Calculated properties

## intermetallic Ta$_4$NiCo [I422]
HSE results
lowest optical phonon frequency at Γ (imaginary shown as negative): -36.38 1/cm

## MgCu2SiS4 [I-42m]
PET-OMAD-S (machine-learned potential) results
G$_{Hill}$: 28.94 GPa
E$_{VRH}$: 77.57 GPa
C$_{11}$: 108.2 GPa
C$_{12}$: 71.72 GPa
C$_{13}$: 68.67 GPa
C$_{33}$: 95.16 GPa

## CaCo2SiSb [I4mm], +2.4% biaxial strain in the (001) plane, other dimensions held
GGA-PBEsol results
lowest optical phonon frequency at Γ (imaginary shown as negative): 134.7 1/cm

## ZnZrO$_3$ (zinc zirconate) [R3c]
rigid-ion Morse (force field) results
remark: without LO-TO splitting
top zone-centre optical mode: 866 1/cm

## In2Ga2AlAs5 [I-4m2], -1.6% biaxial strain in the (001) plane
HSE results
calculated bandgap energy: 1.13 eV

## Hf4AsPTe4 [C2/m]
HISS results
electronic density of states near the Fermi level (within about 0.4 eV): 0.246 states/eV per atom

## sodium copper titanium sulfide NaCu$_3$TiS$_4$ [P$\bar{4}$3m]
GGA-PBEsol results
C$_{44}$: 8.09 GPa
ν (Hill average): 0.391
aggregate compressional wave velocity V$_P$: 4.558 km s⁻¹
polycrystalline transverse sound velocity: 1.929 km s⁻¹
Debye temperature (elastic): 242.6 K

## zinc hafnium oxide ZnHfO$_3$ [Pnma]
r²SCAN results
calculated bandgap energy: 3.61 eV

## magnesium silicide MgSi [Pnma]
GGA-PBEsol results
electronic density of states near the Fermi level (within about 0.4 eV): 0.298 states/eV per atom
G$_{Hill}$: 29.77 GPa
E$_{VRH}$: 77.40 GPa
ν (Hill average): 0.300
aggregate compressional wave velocity V$_P$: 6.691 km s⁻¹
polycrystalline transverse sound velocity: 3.575 km s⁻¹

## lanthanum silicide La$_5$Si [Cmmm]
PET-OMat-S (machine-learned potential) results
lowest optical phonon frequency at Γ (imaginary shown as negative): 41.56 1/cm

## Al$_3$AsBP$_3$ [Pm]
optB88-vdW results
remark: without LO-TO splitting
top zone-centre optical mode: 594 1/cm

## C$_2$Mo$_4$PZn [P$\bar{6}$m2]
GGA-PBEsol results
E$_{form}$: -0.19 eV atom⁻¹

## lithium copper fluoride LiCuF$_2$ [R$\bar{3}$m]
HSE results
calculated bandgap energy: 3.61 eV

## Hg3STeSe [Cc]
r²SCAN results
mass density: 7.720 g/cm^3
average nearest-neighbor distance: 2.634 Å
a: 7.615 Å
cell length b: 13.22 Å
lattice parameter c: 7.610 Å
cell angle beta (conventional cell): 109.3 °

## Cu$_4$OS$_3$ [I$\bar{4}$2m], P = 5 GPa
GGA-PBEsol results
electronic density of states near the Fermi level (within about 0.2 eV): 0.410 states/eV per atom

## WN$_2$ (tungsten dinitride) [Fd$\bar{3}$m], +2.4% (001) biaxial strain
DD-r2SCANH results
calculated lowest direct band-gap energy E$_{dir}$: 1.156 eV

## intermetallic Ni$_2$PdZn$_3$ [P4/mmm]
HSE results
calculated bandgap energy: 0.00 eV

## PdSe2F [C2221], +2% uniaxial strain along [100]
GGA-PBEsol results
electronic density of states near the Fermi level (within about 0.2 eV): 0.550 states/eV per atom
strain energy: 0.822 meV per atom
uniaxial normal stress (compression negative): 0.734 GPa

## B$_2$NP [P$\bar{4}$m2], P = 4 GPa
PBE0 results
calculated lowest direct band-gap energy E$_{dir}$: 2.087 eV

## CGe$_5$ [P2$_1$], +1.5% [010] uniaxial strain
HISS results
remark: doubtful: it relaxed to a cell whose proportions differ from the given one's by over 8%
calculated bandgap energy: 0.00 eV

## Br$_4$Cl$_2$CsHfLi [C2]
PET-MAD-S 1.6 (machine-learned potential) results
remark: without LO-TO splitting
top zone-centre optical mode: 295 1/cm

## intermetallic MnCo$_2$Al [Fm$\bar{3}$m]
TPSS results
E$_{form}$: -0.40 eV atom⁻¹
expt.: MnCo2Al (alloy, Pm-3m): formation enthalpy = -110.4 kJ/mol (298 K, high-temperature direct synthesis calorimetry)

## intermetallic LaInAlSn [Pmmm]
r2SCAN+SOC results
E$_{form}$: -0.47 eV atom⁻¹

## yttrium ruthenium rhodium carbide YRuRh$_2$C [P4/mmm]
MS1 results
electronic density of states near the Fermi level (within about 0.2 eV): 0.600 states/eV per atom